KH2SeI [Pmma]
functional: rev-vdW-DF2
V/N: 30.7 Å³ per atom

monoclinic VP2O7 [Cm]
functional: DFT-PBE
V/N: 9.6 Å³ per atom
observed: VP2O7 (P21): volume = 12.38 Å³/atom (diffraction)

tetragonal Cs2BaI4 [I-42d]
functional: DFT (r2SCAN)
V/N: 48.7 Å³ per atom

rhombohedral Li5PCl2 [R-3m]
functional: DFT (r2SCAN)
V/N: 18.1 Å³ per atom

orthorhombic NaCo2O4 [Pmma]
functional: r2SCAN+U
V/N: 10.7 Å³ per atom

hexagonal Li3OF [P63/mmc]
functional: DFT (r2SCAN)
V/N: 8.8 Å³ per atom

rhombohedral KCrF6 [R-3]
functional: r2SCAN+U
V/N: 13.8 Å³ per atom

trigonal Sr3NiRu2O9 [P-3c1]
functional: hybrid DFT (HSE06)
V/N: 12.0 Å³ per atom